Calculated properties

With LAK, we obtain for bcc Fe (space group Im-3m) (remark: doubtful) a polycrystalline longitudinal sound velocity of 5.721 km s⁻¹, a polycrystalline transverse sound velocity of 3.008 km s⁻¹ and an elastic-constant Debye temperature T_D of 430.5 K. As measured, it has a longitudinal speed of sound of 5960 m/s (298 K, Armco iron), a transverse speed of sound of 3224 m/s (293 K, soft iron) and a Debye temperature of 467 K (bulk Fe, approximate value). With DFT (LDA), we obtain for Hg4SeS3 (space group P-43m) (remark: doubtful) a polycrystalline longitudinal sound velocity of 3.215 km s⁻¹, a polycrystalline transverse sound velocity of 1.341 km s⁻¹ and an elastic-constant Debye temperature T_D of 153.2 K. With DFT-PBEsol, we obtain for delta-WN a polycrystalline longitudinal sound velocity of 6.272 km s⁻¹, a polycrystalline transverse sound velocity of 3.295 km s⁻¹ and an elastic-constant Debye temperature T_D of 508.2 K. Calculations on rock-salt TaC with PET-OMat-S (machine-learned potential) yield a polycrystalline longitudinal sound velocity of 6.270 km s⁻¹, a polycrystalline transverse sound velocity of 3.537 km s⁻¹ and an elastic-constant Debye temperature T_D of 523.2 K. In experiments on it, the Debye temperature is 590 K (rock salt, powder, calorimetric, specific heat). With PET-OMAD-S (machine-learned potential), we obtain for Zr5SiN8 (space group F-43m) a polycrystalline longitudinal sound velocity of 7.950 km s⁻¹, a polycrystalline transverse sound velocity of 4.267 km s⁻¹ and an elastic-constant Debye temperature T_D of 610.9 K. Calculations on L12 Pt3In (space group Pm-3m) with SevenNet-0 (machine-learned potential) yield a polycrystalline longitudinal sound velocity of 3.751 km s⁻¹, a polycrystalline transverse sound velocity of 1.482 km s⁻¹ and an elastic-constant Debye temperature T_D of 195.9 K. Experimentally, it has a Debye temperature of 272 K (Cu3Au type, calorimetric, extrapolated to 0 K). With CHGNet 0.3.0 (machine-learned potential), we obtain for Al (space group Fm-3m) a polycrystalline longitudinal sound velocity of 4.840 km s⁻¹, a polycrystalline transverse sound velocity of 1.856 km s⁻¹ and an elastic-constant Debye temperature T_D of 246.1 K. As measured, Al (Fm-3m) has a longitudinal speed of sound of 6.38 km/s, a transverse speed of sound of 3.04 km/s (298 K) and a Debye temperature of 428 K (low-temperature value). Calculations on Ba2ZrFeO6 (space group Fm-3m) with MACE-MPA-0 (machine-learned potential) yield a polycrystalline longitudinal sound velocity of 5.376 km s⁻¹, a polycrystalline transverse sound velocity of 2.692 km s⁻¹ and an elastic-constant Debye temperature T_D of 370.7 K. With MACE-MPA-0 (machine-learned potential), we obtain for HfTi3N4 (space group Pm-3m) a polycrystalline longitudinal sound velocity of 7.723 km s⁻¹, a polycrystalline transverse sound velocity of 4.404 km s⁻¹ and an elastic-constant Debye temperature T_D of 672.0 K. Calculations on NaIn3 (space group Pm-3m) with AM05 yield a polycrystalline longitudinal sound velocity of 2.822 km s⁻¹, a polycrystalline transverse sound velocity of 1.451 km s⁻¹ and an elastic-constant Debye temperature T_D of 165.3 K. Calculations on beta-SiC with PBE+D3 yield a polycrystalline longitudinal sound velocity of 12.15 km s⁻¹, a polycrystalline transverse sound velocity of 7.689 km s⁻¹ and an elastic-constant Debye temperature T_D of 1152 K. As measured, it has a longitudinal speed of sound of 11.2 km/s (cubic) and a Debye temperature of 1200 K (3C, quoted as acoustic-phonon Debye temperature, approximate). As measured, SiC (phase not stated) has a transverse speed of sound of 7.57 km/s (typical polycrystalline ceramic, density 3.16 g/cm3). With DFT-PBEsol, we obtain for FePd (space group P-6m2) a polycrystalline longitudinal sound velocity of 5.360 km s⁻¹, a polycrystalline transverse sound velocity of 2.693 km s⁻¹ and an elastic-constant Debye temperature T_D of 380.4 K.